First-principles data

We ran r²SCAN+U+rVV10 on FeCoHoCl₇ [P1̄, #2] and found that its density is 3.85 g/cm³ and its formation energy with respect to competing phases is 14 meV/atom.
We ran r²SCAN+rVV10 on Ca₂OCl₂ [R3̄m, #166] and found that its incompressibility is 32 GPa.
We ran r²SCAN on zircon-type ScAsO4 [I41/amd] and found that its magnetic moment per atom is 0.0 μB/atom.
When cubic ZrO2 [Fm-3m] is calculated with r²SCAN, the shear modulus is 116 GPa and the elastic modulus (E) is 302 GPa. Experiment gives it a Young's modulus of 210 GPa (cubic). Experiment gives ZrO2 (baddeleyite, P21/c) a shear modulus of 97 GPa.
We ran r²SCAN on CuScGe [F4̄3m, #216] and found that its formation energy per atom is -0.6 eV/atom.
When In₃AsS₃ [Cm, #8] is calculated with r²SCAN+rVV10, the magnetic moment per atom is 0.0 μB/atom.
We ran r²SCAN on the (210) surface of Pd3Se4 [Fd-3m] and found that its surface formation energy is 0.6 J/m^2.
When AlSrO₂F [Pna2₁, #33] is calculated with r²SCAN, the density is 4.01 g/cm³ and the E_coh is 5.87 eV/atom.
We ran r²SCAN+rVV10 on Ta₂Cu₂Se₅ [P3̄m1, #164] and found that its density is 8.17 g/cm³, its formation energy with respect to competing phases is 93 meV/atom, its E_coh is 4.90 eV/atom and its N(E_F) is 0.52 per eV per atom.
When Be₂W₂C₃ [P6₃/mmc, #194] is calculated with r²SCAN, the formation energy per atom is 0.0 eV/atom.
When Sn₅Co₄ [P4/mmm, #123] is calculated with r²SCAN (remark: the magnetic order is undecided), the largest atomic magnetic moment is 1.22 Bohr magnetons, the magnetization is 0.00 T, the magnitude of the spin polarisation P at the Fermi energy is 0.00 % and the energy gain of the FM state over the most stable alternative spin configuration is -7 meV per magnetic atom.
When YNiO₃ (yttrium nickelate) [Pnma, #62] is calculated with r²SCAN+DMFT at 600 K, paramagnetic, the maximum DMFT instantaneous local moment √⟨m_z²⟩ is 1.36 Bohr magnetons, the largest long-lived local moment along one axis in paramagnetic DMFT is 0.61 Bohr magnetons and the charge gap of the paramagnetic DMFT solution is 0.0 eV.
When Bi₂Au₃Cs₃ [P2₁/m, #11] is calculated with r²SCAN, the formation energy per atom is -0.5 eV/atom.
When AuSbO₂ [P1, #1] is calculated with r²SCAN+rVV10, the magnetic moment per atom is 0.0 μB/atom.
We ran r²SCAN on MgFeAg2 [Pmma] and found that its cell volume per atom is 16 A^3/atom.
When MgTiCl4 [P2/c] is calculated with r²SCAN+rVV10, the largest atomic magnetic moment is 1.48 Bohr magnetons, the magnetization is 0.00 T and the energy gain of the FM state over the most stable alternative spin configuration is -61.9 meV per magnetic atom.
When HgLi₄S₃ [Amm2, #38] is calculated with HSEsol, the calculated band gap is 3.7 eV.
When a Sc₂MnS₄(103) slab [Imma, #74] is calculated with r²SCAN, the surface formation energy is 0.7 J/m^2.
When LiMnRhO4 [P4122] is calculated with r²SCAN+U, the cell volume per atom is 10 A^3/atom.
We ran r²SCAN+rVV10 on Bi3S5 [P1] and found that its cell volume per atom is 25 A^3/atom.
When RuZrCoO₆ [P2₁, #4] is calculated with r²SCAN+U, the cell volume per atom is 10 A^3/atom.
When MnSe [P63mc] is calculated with HSE, the calculated minimum direct band gap is 3.33 eV. Experiment gives MnSe (P63mc) a band gap of 3.5 eV (nanostructure, optical gap).
When LiBiO3 [R-3] is calculated with r²SCAN, the magnetic moment per atom is 0.0 μB/atom.
When MoO [C2/m] is calculated with r²SCAN, the density is 7.94 g/cm³, the formation energy with respect to competing phases is 99 meV/atom and the E_coh is 5.72 eV/atom.
When MoFe₂O₆ [R3m, #160] is calculated with r²SCAN+U, the shear modulus is 36 GPa and the elastic modulus (E) is 96 GPa.
When CuMoO3 [C2/c] is calculated with r²SCAN+U, the formation energy per atom is -1.5 eV/atom.
When Os₈NbTa [C2, #5] (compare: mixture) is calculated with DFT-LDA, the V_0 (LDA) is 14.34 A^3/atom and the LDA-calculated formation enthalpy ΔH_f at 0 K is -0.109 eV/atom.
We ran r²SCAN+rVV10 on Te₂S [C2, #5] and found that its formation energy per atom is 0.0 eV/atom.
We ran r²SCAN on Ga2MoO5 [P-1] and found that its largest atomic magnetic moment is 1.06 Bohr magnetons, its magnetization is 0.00 T and its energy gain of the FM state over the most stable alternative spin configuration is -114 meV per magnetic atom.
We ran r²SCAN+U on TiGd₃O₆ [P1, #1] and found that its density is 7.59 g/cm³.
When TiTa2NbFe8Sn4 [P4/mmm] (double counting: fixed, bands: r2scan, kelvin: 600) is calculated with r²SCAN+DMFT at 600 K with a fixed double counting, the smaller of the magnetic-ion shares of the valence and conduction band edge states in DMFT, taken as 0 when no gap exists or a wide band sets it is 0.00 %.
When ScIO₇Se [P1, #1] is calculated with r²SCAN, the magnetic moment per atom is 0.0 μB/atom.